Simulation summary

A sheet of BSb (+2.4% biaxial strain in its plane) was studied in HSE06, where its E_vac − E_VBM equals 4.85 eV.
Within PBE, Mg2STe [P3m1] (+1.2% biaxial strain in the (11-20) plane) is found to have a lattice strain perpendicular to the (11-20) planes of -1.092 %.
In2Ga2Al3P7 [#119] (ε = -3% along [001], all other strain components zero) was studied in PBEsol, where its reciprocal of the direction-averaged inverse hole effective mass equals 0.383 m0, its E_strain equals 7.450 meV atom⁻¹ and its uniaxial stress (+ tensile, − compressive) equals -3.614 GPa.
ordered SrHf0.5Zr0.5O3 [#123] (P = 20 GPa) was studied in WC (remark: doubtful), where its reciprocal of the direction-averaged inverse hole effective mass equals 1.135 m0.
HfZrCN [#156] was studied in PBE, where its formation energy from the elements equals -1.22 eV atom⁻¹.
Within r2SCAN, cubic cesium lead bromide [#221] is found to have a unit-cell edge length a of 5.933 Å, a volumetric mass density of 4.610 g/cm3, a ⟨dNN⟩ of 3.212 Å, a smallest first-neighbour distance of bromine of 2.966 Å and a longest center-to-vertex distance in the Br coordination polyhedron of 2.966 Å. In experiments on it, a = 5.874 Å (cubic perovskite). In experiments on CsPbBr3 (orthorhombic, Pnma), the density is 4.86 g/cm³.
Within PET-OMat-S (machine-learned potential), ScRe5Sn2C2 [I4/mmm] is found to have a shear modulus (VRH average) of 70.77 GPa, a VRH-averaged elastic modulus E of 192.5 GPa, an elastic stiffness coefficient c11 of 355.8 GPa, an elastic stiffness coefficient c12 of 245.3 GPa, an elastic stiffness coefficient c13 of 128.2 GPa and an elastic stiffness coefficient c33 of 364.1 GPa.
silver arsenide [#25] (-2% equibiaxial strain in (001)) was studied in SCAN, where its density of states within about 0.2 eV of the Fermi energy equals 0.288 states/eV per atom and its average vF equals 8.219 10⁵ m/s.
Within vdW-DF-cx, LiBi6Se8 [R-3] is found to have a formation energy from the elements of -0.35 eV atom⁻¹.
Within PBEsol, AgMg [#221] is found to have a density of states within about 0.2 eV of the Fermi energy of 0.272 states/eV per atom and an average vF of 12.80 10⁵ m/s.
Within HSE06, CrFeO3 [#161] is found to have a net magnetic moment μ of 0.00 μ_B/atom.
Within rev-vdW-DF2, InB7N8 [#35] (P = 2 GPa) is found to have a unit-cell edge length a of 5.319 Å, a b lattice parameter of 12.26 Å, a lattice constant c of 4.574 Å, a volumetric mass density of 3.369 g/cm3, a ⟨dNN⟩ of 1.492 Å and a smallest first-neighbour distance of indium of 1.863 Å.
cubic LaAlO3 [Pm-3m] (+3% biaxial strain in the (111) plane) was studied in PBE, where its reciprocal of the direction-averaged inverse hole effective mass equals 0.950 m0, its E_strain equals 25.22 meV atom⁻¹ and its average in-plane stress (tensile positive) equals 11.68 GPa.
Within MACE-MPA-0 (machine-learned potential), AuPd3 [I4/mmm] is found to have a formation energy from the elements of -0.05 eV atom⁻¹.
LiTl3Ga3Bi [P4mm] (+3.6% shear strain between [110] and [001]) was studied in PBEsol, where its ⟨dNN⟩ equals 2.924 Å, its smallest first-neighbour distance of bismuth equals 3.013 Å and its longest center-to-vertex distance in the Bi coordination polyhedron equals 3.749 Å.
zinc-blende GaN [F-43m] (at 3 GPa) was studied in PET-OMat-S (machine-learned potential), where its mean atomic volume equals 11.6 Å³ per atom. Measurements on GaN (P63mc) at ambient pressure find a volume of 11.52 Å³/atom (diffraction).
Within HSE06@PBE, Si2O3H2 [#148] is found to have a theoretical Eg (direct) of 8.257 eV.
Within PET-OMat-S (machine-learned potential), Sr2IrVO6 [#87] (remark: without LO-TO splitting) is found to have a highest optical phonon frequency at Γ of 636 cm-1.
cubic perovskite KZnF3 [Pm-3m] (-0.8% uniaxial strain along [001]) was studied in r2SCAN (remark: without LO-TO splitting), where its highest optical phonon frequency at Γ equals 446 cm-1. When unstrained KZnF3 (Pm-3m) is measured, the highest zone-centre phonon is 408.1 cm⁻¹ (single crystal, infrared reflectivity at room temperature).
MoAlB MAB phase was studied in SevenNet-l3i5 (machine-learned potential), where its mean atomic volume equals 11.7 Å³ per atom. Measurements on MoAlB (Cmcm) find a volume of 11.61 Å³/atom (diffraction).
HfZrNb2O8 [Pm] (+0.75% uniaxial strain along [001]) was studied in MACE-MPA-0 (machine-learned potential), where its mean atomic volume equals 11.4 Å³ per atom.
Within PBE+U, Cu2CrOF4 [#63] is found to have a net magnetic moment μ of 0.25 μ_B/atom.
PdReS4 [#10] was studied in LDA, where its bulk elastic modulus equals 82 GPa.
Within PBE, TiMo [#65] (+1% equibiaxial strain in (001)) is found to have a longest center-to-vertex distance in the Ti coordination polyhedron of 3.210 Å and a lattice strain perpendicular to the (001) planes of -1.035 %.
ZrNbSi2 [#47] (P = 5 GPa) was studied in PBEsol, where its longest center-to-vertex distance in the Zr coordination polyhedron equals 2.969 Å and its change in cell volume equals -3.280 %.
Within r2SCAN, half-Heusler NiMnSb is found to have a density of states within about 0.2 eV of the Fermi energy of 0.243 states/eV per atom, an average vF of 8.499 10⁵ m/s, a spin polarisation in the vicinity of the Fermi level of 75.96 % and a highest spin moment of any atom of 3.792 μ_B. Experiment gives it an ordered moment of 3.85 μB (half-Heusler, for Mn, spin moment only, XMCD sum rules).
Within PBE, Li6PBi [#187] (-1.5% equibiaxial strain in (0001)) is found to have an E_strain of 2.575 meV atom⁻¹ and an average in-plane stress (tensile positive) of -1.536 GPa.
ordered Cd0.5Zn0.5SnO3 [#146] was studied in LDA, where its elastic stiffness coefficient c13 equals 105.8 GPa, its elastic stiffness coefficient c33 equals 193.8 GPa, its elastic stiffness coefficient c44 equals 32.11 GPa, its isotropic Poisson ratio (VRH) equals 0.362, its longitudinal sound velocity vl (polycrystalline) equals 5.672 km s⁻¹ and its transverse wave speed cT in a polycrystalline solid equals 2.638 km s⁻¹.
Co2Ag2AlAs [P3m1] was studied in rSCAN (remark: doubtful: it includes the strain energy of another functional's geometry), where its formation energy from the elements equals 0.13 eV atom⁻¹.
tin monoxide [#31] was studied in LDA (remark: doubtful: it relaxed to a cell whose proportions differ from the given one's by over 8%), where its formation energy from the elements equals -1.40 eV atom⁻¹. Measurements on SnO (P4/nmm) find a formation enthalpy of -286.2 kJ/mol (298 K).
Within PBEsol, ordered Ge0.25Si0.75O2 [#12] (+0.75% equibiaxial strain in (100)) is found to have a theoretical Eg (direct) of 3.708 eV.
Within r2SCAN, Zr3WMo2N6 [#156] (P = 5 GPa) is found to have a theoretical band-gap energy of 0.00 eV.